First-principles data

A15 Zr3Au (space group Pm-3n) / PBE / mean density of states in a window of roughly ±0.2 eV centred on EF: 1.049 states/eV per atom
MnGa2GeO6 (space group P-6m2) / PBEsol / calculated bandgap energy: 0.00 eV
rhombohedral Ga2NP (space group R3m, No. 160), lattice fixed to that of Al2NP / PBE+D3(BJ) / calculated bandgap energy: 0.00 eV
AlGa3P4 (space group P-43m), +1.2% biaxial strain in the (001) plane / GFN1-xTB (tight binding) / atomic volume: 22.5 A^3/atom
ScCu2InO4 (space group C2/m), -3% biaxial strain in the (001) plane / LDA / me*: 0.53 m0
rhombohedral Al2Ta5C3 (space group R-3m, No. 166), P = 8 GPa / PBE / unit-cell edge length a: 3.066 Å / c: 49.23 Å / crystallographic density Dx: 12.37 g/cc / mean nearest-neighbour (NN) spacing: 2.303 Å / distance from carbon to the closest atom in its first coordination shell: 2.165 Å / maximum first-shell bond length around carbon: 2.202 Å
ZrPtGe (space group F-43m), at 2 GPa / LDA / atomic volume: 18.5 A^3/atom; vs observed: ZrPtGe (Pnma) at ambient pressure: volume = 16.91 Å³/atom (295 K, diffraction)
orthorhombic TiSrO3 (space group Amm2, No. 38), P = 4.5 GPa / PBE / atomic volume: 11.9 A^3/atom; vs observed: TiSrO3 (Pm-3m) at ambient pressure: volume = 11.85 Å³/atom (diffraction)
monoclinic NiPdFe2B2 (space group Cm, No. 8) / PBEsol / atomic volume: 9.5 A^3/atom
SnSe, sheet / revPBE / CBM depth below vacuum: 3.28 eV
Ga5P2As2Sb (space group Cm), -1% biaxial strain in the (001) plane / HSE06@PBE / calculated bandgap energy: 1.32 eV
MoGeSi (space group I4mm), +3% biaxial strain in the (001) plane, other dimensions held / PET-MAD-S 1.6 (machine-learned potential) / strain-induced change in total energy: 34.74 meV atom⁻¹ / mean in-plane stress σ∥ (positive = tensile): 12.44 GPa
PbSiGe2 (space group P3m1) / LDA / lowest zone-center optical phonon frequency (negative if imaginary): 41.95 cm^-1
rhombohedral Si2CGe (space group R3m, No. 160), -0.5% (0001) biaxial strain / PBE (remark: doubtful) / strain-induced change in total energy: 0.440 meV atom⁻¹
hexagonal Ti (space group P6/mmm, No. 191), +3% (10-10) biaxial strain / PBE / lowest zone-center optical phonon frequency (negative if imaginary): 117.6 cm^-1
rhombohedral GaInSeTe (space group R3m, No. 160) / PBE+D4 (remark: doubtful: the gap is so narrow that the bands may be inverted) / me*: 0.06 m0
trigonal AlGaInSb3 (space group P3m1, No. 156) / PBE (remark: doubtful) / polycrystalline shear modulus in the Voigt-Reuss-Hill approximation: 21.31 GPa / modulus of elasticity (Hill average): 54.94 GPa / C11: 72.88 GPa / C12: 35.27 GPa / C13: 22.23 GPa / C33: 85.15 GPa
cubic CoSi (space group Fm-3m, No. 225) / PBEsol / ΔHf: 0.02 eV/atom; vs observed: CoSi (P213): formation enthalpy = -100.4 kJ/mol (298 K)
orthorhombic Ni2PdTiSi8 (space group Cmmm, No. 65) / PET-OMat-S (machine-learned potential) / bulk modulus B0: 125 GPa
rock salt TaC (space group Fm-3m, No. 225) / PBEsol (remark: doubtful) / polycrystalline shear modulus in the Voigt-Reuss-Hill approximation: 230.8 GPa / modulus of elasticity (Hill average): 566.6 GPa / νH: 0.228 / aggregate compressional wave velocity VP: 6.693 km s⁻¹ / transverse sound velocity vt of the polycrystalline aggregate: 3.974 km s⁻¹ / Debye temperature derived from elastic moduli: 589.8 K; vs observed: shear modulus = 220 GPa (B1, 300 K), Young's modulus = 560 GPa, Poisson's ratio = 0.24 (experiment of Brown et al. 1966), Debye temperature = 573 K (from elastic constants, per gram-atom of alloy)
tetragonal PdCoFe2 (space group P4/mmm, No. 123), lattice fixed to that of Fe2CoNi / PBEsol / mean nearest-neighbour (NN) spacing: 2.395 Å / average Pd-site bond length (14 nearest neighbors): 2.633 Å
rhombohedral Zr4SiO10 (space group R-3m, No. 166) / SevenNet-l3i5 (machine-learned potential) (remark: without LO-TO splitting) / ω_max(Γ): 741 cm^-1
orthorhombic Ni2PtFe (space group Pmm2, No. 25), uniaxial [100] strain of +0.75% / PBEsol / mean density of states in a window of roughly ±0.4 eV centred on EF: 0.943 states/eV per atom / DOS spin polarization near EF: -53.09 % / largest local magnetic moment (spin contribution): 3.036 Bohr magnetons / strain-induced change in total energy: 0.383 meV atom⁻¹ / uniaxial stress (tension positive): 1.500 GPa
orthorhombic TiZrPb2O6 (space group Pmm2, No. 25) / PBE (remark: doubtful) / orientationally averaged effective hole mass (harmonic average): 0.511 m0